With rSCAN, we obtain for orthorhombic PdPtSn2 (#31) (+1.5% shear strain between [010] and [100]) a calculated bandgap energy of 0.0 eV.
With HSE06, we obtain for a 2D slab of HfSnS4 an electron affinity (EA) of 6.0 eV.
Experimentally, Ni3Mn (Pm-3m) has a saturation moment per atom of 1.1 μB (Cu3Au type, 0 K, ordered state). Calculations on Cu3Au-type Ni3Mn with LDA yield a net spin moment of 1.0 μB per atom.
Calculations on cubic Si5Ge3 (#215) with PBE yield an average volume per atom of 22 Å³ per atom.
With mBJ, we obtain for KYF4 (R-3m) (+4.5% shear strain between [0001] and [1-100]) a calculated bandgap energy of 9.2 eV.
With PBE, we obtain for HfTi3Si3Ge (Pm) (-1% uniaxial strain along [001]) an average volume per atom of 16 Å³ per atom.
Calculations on hexagonal NbMoS4 (#187) (+1% uniaxial strain along [1-100]) with r²SCAN yield a calculated bandgap energy of 0.0 eV.
With PBEsol, we obtain for Ni5Au3 (I4/mmm) an average DOS within approximately ±0.2 eV of the Fermi level of 1.576 states/eV per atom, a spin polarisation in the vicinity of the Fermi level of -76.64 % and a maximum spin magnetic moment on a single atom of 0.649 Bohr magnetons.
Calculations on Sn3S2Se (P-3m1) with PBEsol yield a theoretical density of 5.632 g/cm^3, a mean NN distance of 2.892 Å, a cell length a of 4.111 Å, a lattice constant c of 10.05 Å and a mean distance between the tin site and the 6 closest atoms of 2.906 Å.
With PBEsol, we obtain for tetragonal lanthanum oxychloride (+3% biaxial strain in the (001) plane, other dimensions held) a strain energy of 18.88 meV/atom and an avg. in-plane stress (+ = tension) of 5.051 GPa.
Calculations on orthorhombic WHfO4 (#65) (+1.2% biaxial strain in the (001) plane) with LAK yield an average DOS within approximately ±0.2 eV of the Fermi level of 0.696 states/eV per atom.
Calculations on tetragonal SnSi4C5 (#119) (+1.5% biaxial strain in the (100) plane) with LDA (remark: doubtful) yield a harmonic mean of the directional hole effective masses of 0.544 m₀.
Calculations on trigonal MgCdZnO3 (#156) (+1.5% uniaxial strain along [1-100], other dimensions held) with WC (remark: doubtful) yield a harmonic mean of the directional hole effective masses of 1.112 m₀.
Calculations on tetragonal AlVAs2Br2 (#119) (+3% biaxial strain in the (001) plane) with PBE (remark: doubtful) yield an average DOS within approximately ±0.2 eV of the Fermi level of 1.104 states/eV per atom.
With SevenNet-l3i5 (machine-learned potential), we obtain for monoclinic Ti3VO8 (#12) an average volume per atom of 11 Å³ per atom.
Calculations on rhombohedral CoNi3Si8 (#166) with PBEsol (remark: doubtful: it includes the strain energy of another functional's geometry) yield a formation energy of -0.5 eV/atom.
With LAK, we obtain for a 2D slab of antimony triiodide a calculated bandgap energy of 2.5 eV.
Calculations on monoclinic Nb2HfN3 (#12) with r²SCAN yield a formation energy of -1.4 eV/atom.
With r²SCAN, we obtain for rhombohedral CdZnS2 (#160) a theoretical density of 4.489 g/cm^3, a mean NN distance of 2.402 Å, a cell length a of 3.965 Å, a lattice constant c of 39.44 Å and a mean distance between the sulfur site and the 4 closest atoms of 2.444 Å.
Calculations on orthorhombic SnSi2O6 (#21) (on the lattice of GeSi2O6) with revPBE yield a calculated direct band gap of 3.670 eV.
With LDA, we obtain for PtCuSn2 (P-3m1) (+2% biaxial strain in the (0001) plane) a cell length a of 4.149 Å, a lattice constant c of 5.112 Å, a theoretical density of 10.81 g/cm^3, a mean NN distance of 2.634 Å, a smallest first-neighbour distance of tin of 2.712 Å and a maximum first-shell bond length around tin of 2.718 Å.
When SrC2 (C2/c) is measured, a = 7.045, b = 4.468, c = 7.684 Å (powder X-ray diffraction, on the paper's own axes). When SrC2 (tetragonal, I4/mmm) is measured, the density is 3.2 g/cm³. Calculations on strontium carbide-II (#15) with PBEsol yield a theoretical density of 3.317 g/cm^3, a mean NN distance of 1.751 Å, a cell length a of 6.949 Å, a lattice constant b of 4.368 Å, a lattice constant c of 7.728 Å and a lattice parameter β (conventional cell) of 107.6 °.
With PBEsol, we obtain for MgZnTe2 (P-4m2) an average volume per atom of 31 Å³ per atom.
Calculations on cubic Hf3NbC4 (#221) with r²SCAN (remark: doubtful) yield a Fermi-level density of states of 0.177 states/eV per atom.